Simulation summary

crystal & functional & average lattice thermal conductivity at 300 K [W/m-K] & orientation-averaged phonon thermal conductivity at 300 K for isotopically pure material [W/m-K] & lab value \\
\hline
hafnium nickel stannide half-Heusler & PET-OMAD-S (machine-learned potential) & 14.60 & 14.94 & thermal conductivity 12 W/(m K) (300 K) \\